First-principles data

- monoclinic FeSiO3(001) slab (C2/c), slab thickness = 9.9 Å: DFT-LDA total magnetic moment per atom 0.8 μ_B/atom
- anhydrite (CaSO4), (001) face, slab thickness = 10.5 Å: PBEsol0 computed band gap 8.0 eV
- theta-Al2O3, Zr_Al center (4-fold site), 1 of 12 replaced: DFT (PBEsol) total magnetic moment per cell 1 Bohr magnetons, maximum site-projected spin moment 0.257 Bohr magnetons
- tetragonal RbGaF4(100) slab (I-4m2), slab thickness = 11.1 Å: DFT (PBE) computed minimum direct band gap 5.246 eV
- monoclinic Zn3CdTeSe2S (Cm): HSE06@PBE computed band gap 1.7 eV
- HfPd2 (I4/mmm), neutral Hf vacancy, under +2.4% of biaxial strain in the (001) plane, 27-atom cell: DFT (PBE) average outward relaxation of the first-neighbor shell around the defect 0.015 Å, maximum host-atom displacement 0.323 Å
- Mn3Pt (P63/mmc), (10-10) surface, 8.9 Å film: DFT (PBE) (remark: doubtful) electron work function 4.6 eV
- monoclinic ScYSi2O7 (C2), V_Si^0 center, 33 atoms/cell: r2SCAN meta-GGA computed largest Eg near the Fermi energy 3.407 eV, computed energy of the lowest unoccupied state relative to the highest occupied state 0.699 eV
- trigonal ZrV2O6H2 (P-3m1): HSE03 computed minimum direct band gap 4.104 eV
- Sn3S4Se2 (P3m1): PBE+D3(BJ) E_f -0.5 eV/atom
- AgCu2AuSn2 (I4mm): DFT (PBEsol) E_f -0.1 eV/atom
- MgCu2-type ScAl2: r2SCAN meta-GGA density of states N(E) averaged over approximately EF ± 0.4 eV 0.506 states/eV per atom
- InSn (C2/m), (010) surface, 5.1 Å film: DFT (PBEsol) electron work function 4.1 eV
- hexagonal LiBC (P63/mmc): DFT-LDA computed minimum direct band gap 1.316 eV
- trigonal In3GaTeSe3 (P3m1): HSE06@PBE computed largest Eg near the Fermi energy 0.877 eV, computed energy of the lowest unoccupied state relative to the highest occupied state 0.877 eV
- rhombohedral Al2CS(11-20) slab (R-3m), slab thickness = 9.6 Å: PBE+D4 valence band maximum below the vacuum level 4.8 eV
- trigonal ordered Ga0.625Al0.375As (P3m1), Ga_Al^0 center (site 3 of 3), 48 atoms/cell: DFT (PBE) average outward relaxation of the first-neighbor shell around the defect 0.013 Å, maximum host-atom displacement 0.019 Å
- α-NiS(10-10) slab, slab thickness = 9.0 Å: DFT (PBE) density of states N(E) averaged over approximately EF ± 0.2 eV 0.753 states/eV per atom
- TiO2-II(010) slab (Pbcn), slab thickness = 8.4 Å: HSE06 hybrid DFT computed minimum direct band gap 4.134 eV; vs measured: bulk TiO2 (anatase, I41/amd): smallest direct gap = 3.5 eV
- monoclinic PdNi4(100) slab (C2/m), slab thickness = 10.8 Å: r2SCAN meta-GGA total magnetic moment per atom 0.7 μ_B/atom
- rutile-type ZrO2(100) slab, slab thickness = 9.8 Å: SCAN valence band maximum below the vacuum level 7.9 eV
- trigonal AlBP2(11-20) slab (P3m1), slab thickness = 10.5 Å: HSE06@PBE valence band maximum below the vacuum level 5.2 eV
- rutile SnO2(100) slab (P42/mnm), slab thickness = 11.9 Å: HSE06@PBE conduction band minimum below the vacuum level 6.4 eV; vs measured: SnO2 (P42/mnm): electron affinity = 4.8 eV
- orthorhombic TiPtSi(001) slab (Pnma), slab thickness = 14.7 Å: DFT (PBEsol) average distance from each atom to its closest neighbor 2.464 Å, vertical distance between the film's topmost and bottommost nuclei 13.19 Å, shortest nearest-neighbor distance 2.367 Å
- Ruddlesden-Popper Ba2SnO4(001) slab, slab thickness = 19.9 Å: revPBE valence band maximum below the vacuum level 3.6 eV
- 1T-SnSe2 (P-3m1), 2D sheet, 4-layer: DFT-LDA valence band maximum below the vacuum level 5.9 eV
- orthorhombic ordered SnS1.5Se0.5 (Imm2), Te_Se center, 1 of 4 replaced: r2SCAN meta-GGA (remark: doubtful: it includes the strain energy of another functional's geometry) substitutional energy 0.7 eV
- monoclinic ordered SnS0.75Se0.25 (Pm), 2D sheet, layer count 1: HSE06@PBE computed minimum direct band gap 1.561 eV; vs measured: SnS0.75Se0.25 (alloy, orthorhombic, Pnma): smallest direct gap = 1.2 eV (film, UV-Vis transmission)
- monoclinic ordered Al0.5Ga0.5As(010) slab (Cm), slab thickness = 6.0 Å: DFT-LDA conduction band minimum below the vacuum level 4.7 eV
- LiGaAsI (R3m), (11-20) surface, 6.2 Å film: HSE06@PBE computed band gap 1.6 eV
- otavite (CdCO3) (R-3c): PBEsol+D3(BJ) conduction-band effective mass 0.59 m_0
- wurtzite Si0.5Ge0.5(10-10) slab (P63mc), d_slab = 16.9 Å, hydrogen termination: DFT (PBEsol) (remark: doubtful) surface energy referenced to the bulk and molecular H2 0.277 J m-2